Computed values

AlGaTa2O8 (Cm)
functional: MACE-MPA-0 (machine-learned potential)
volume: 12.5 Å³ per atom

antimony(III) fluoride (SbF3) (P6_3), pressurized to 4 GPa
functional: SevenNet-0+D3(BJ) (machine-learned potential)
volume: 14.3 Å³ per atom
measured: SbF3 (Ama2) at ambient pressure: volume = 16.76 Å³/atom (diffraction)

HfZrSiO6 (P3m1)
functional: MACE-MPA-0 (machine-learned potential)
remark: without LO-TO splitting
top optical phonon: 794 cm⁻¹

Ca2Pd3Ga (R-3m)
functional: GGA-PBEsol
lowest optical phonon at the zone centre (negative if imaginary): 87.14 cm⁻¹